formula & symmetry & system & method & remark & result & experiment \\
\hline
tetragonal Pt2 Sn1 U2 & #127 & - & optPBE-vdW & - & DOS within ~0.2 eV of E$_F$ 2.352 states/eV per atom; electron spin polarization in an energy window around E$_F$ 71.28 %; maximum site-projected spin moment 1.837 μ_B & - \\
Cs2NaLaF6 & I4/m & on the lattice of Rb2NaLaF6 & hybrid DFT (HSE06) & - & calculated minimum vertical band gap 9.363 eV & - \\
MnCo3 & P63/mmc & on the lattice of WCo3 & DFT (r2SCAN) & - & DOS within ~0.2 eV of E$_F$ 1.012 states/eV per atom; electron spin polarization in an energy window around E$_F$ -70.83 %; maximum site-projected spin moment 3.449 μ_B & unstrained Co0.75Mn0.25 (alloy, Fm-3m): ordered moment 0.6 μB (for Co, average moment) \\
cubic Cr6 Ir1 Rh1 & #200 & +2% (001) biaxial strain & DFT (r2SCAN) & - & mass per unit volume 10.14 g/cc; mean distance to the closest neighbouring atom 2.345 Å; d$_{min}$(Ir–first shell) 2.562 Å; maximum distance from Ir to its first-shell neighbors 2.605 Å; strain perpendicular to the (001) plane -1.562 % & - \\
trigonal Hf2 S10 Sn3 & #164 & - & rev-vdW-DF2 & - & calculated minimum vertical band gap 1.500 eV & - \\
tetragonal Al3 Au1 In2 Se8 & #81 & in the unit cell of AgAl$_3$In$_2$Se$_8$ & evGW0@r2SCAN & - & calculated band gap 1.52 eV & - \\
orthorhombic Ba1 N3 Ru1 & #63 & - & PET-OMAD-S (machine-learned potential) & - & compression modulus 81 GPa & - \\
tetragonal Cd4 Sb2 Te1 & #139 & - & BEEF-vdW & - & formation enthalpy 0.22 eV per atom & - \\
orthorhombic Ca2 Rh1 & #62 & - & DFT-PBEsol & - & S-wave velocity of the polycrystalline material 2.029 km s⁻¹; Debye temperature from elastic constants 234.6 K & - \\
monoclinic As1 Te4 Ti1 & #10 & - & BEEF-vdW & - & calculated band gap 0.00 eV & - \\
trigonal Al5 Ga3 N7 Sb1 & #156 & - & PET-MAD-S 1.6 (machine-learned potential) & - & lowest optical phonon frequency at Γ (imaginary shown as negative) 32.60 1/cm & - \\
monoclinic As1 In4 N1 P2 & #6 & - & GAM & - & formation enthalpy 0.11 eV per atom & - \\
monoclinic C5 Fe1 Se5 & #15 & -1% (100) biaxial strain & r2SCAN+rVV10 & - & maximum distance from C to its first-shell neighbors 1.786 Å & - \\
trigonal Ge1 O6 Pb1 S1 & #149 & - & DFT (r2SCAN) & - & stiffness matrix element C13 69.26 GPa; stiffness matrix element C33 175.3 GPa; stiffness matrix element C44 48.30 GPa; Poisson's ratio (Hill) 0.297; longitudinal sound speed in the polycrystalline material 5.966 km s⁻¹; S-wave velocity of the polycrystalline material 3.204 km s⁻¹ & - \\
rhombohedral ordered Cd$_{0.2}$Hg$_{0.4}$Zn$_{0.4}$S & #160 & - & SevenNet-l3i5 (machine-learned potential) & - & volume per atom 24.1 Å^3/atom & - \\
triclinic C$_{18}$H$_{10}$Cl$_2$O$_2$S$_2$ & #2 & +1.5% strain applied along the [100] axis & r2SCAN+D3(BJ) & doubtful & effective mass of electrons 4.99 m₀ & - \\
Cu3BiS4 & P-43m & - & TM & - & DOS within ~0.2 eV of E$_F$ 0.616 states/eV per atom & - \\
rhombohedral ordered Ge$_{0.5}$Sn$_{0.5}$S$_{0.5}$Te$_{0.5}$ & #160 & - & SevenNet-l3i5 (machine-learned potential) & - & formation enthalpy -0.25 eV per atom & - \\
tetragonal Al4 Cr1 Fe5 & #123 & - & MN15-L & doubtful & calculated band gap 0.00 eV & - \\
hexagonal Mn & #194 & external pressure of 10 GPa & DFT (r2SCAN) & - & DOS within ~0.2 eV of E$_F$ 1.194 states/eV per atom & - \\
cubic Al1 Ir1 Li1 Nb1 & #215 & - & DFT (r2SCAN) & - & formation enthalpy -0.43 eV per atom & - \\
triclinic Ag2 Ge1 Mg1 Se4 & #1 & - & PET-MAD-S 1.6 (machine-learned potential) & - & formation enthalpy -0.53 eV per atom & - \\
trigonal Mo3 Nb1 Se7 Te1 & #156 & -2% (0001) biaxial strain & r2SCAN-L & - & DOS within ~0.4 eV of E$_F$ 0.324 states/eV per atom & - \\
trigonal Al3 Rh2 Ru1 & #164 & - & vdW-DF-cx & - & DOS within ~0.2 eV of E$_F$ 0.196 states/eV per atom & - \\
Ca2La2Pd2CuAg & Cm & - & MS-B86bl & - & DOS within ~0.2 eV of E$_F$ 0.671 states/eV per atom & - \\
rhombohedral Co7 Pt2 Y3 & #166 & - & BEEF-vdW & doubtful: it includes the strain energy of another functional's geometry & formation enthalpy -0.30 eV per atom & - \\
KAuF4 & P4/mmm & - & hybrid DFT (HSE06) & doubtful: it includes the strain energy of another functional's geometry & formation enthalpy -1.53 eV per atom & - \\
hexagonal Au1 C1 Nb2 & #194 & ε$_{biax}$ = +3% in the (11-20) plane, all other strains zero & MACE-MPA-0 (machine-learned potential) & - & energy difference ΔE with respect to the unstrained lattice 27.89 meV atom⁻¹; mean in-plane stress σ$_∥$ (positive = tensile) 8.443 GPa & - \\
BaAuLiGe2 & I-4m2 & - & DFT-PBEsol & - & formation enthalpy -0.55 eV per atom & - \\
monoclinic Be2 S3 Zn1 & #9 & - & hybrid DFT (HSE06) & - & ⟨d$_{NN}$⟩ (Zn site, 4-fold coordination) 2.321 Å & - \\
trigonal ordered Ga$_{0.5}$Al$_{0.5}$Te$_{0.375}$Se$_{0.125}$S$_{0.5}$ & #156 & -3% strain applied along the [11-20] axis & HSE06+D3 & doubtful & harmonic average of the effective mass of holes over crystal directions 0.276 m₀ & - \\
LaPo & Fm-3m & - & DFT-PBEsol & without LO-TO splitting & maximum zone-center phonon frequency (no LO-TO splitting) 134 1/cm & - \\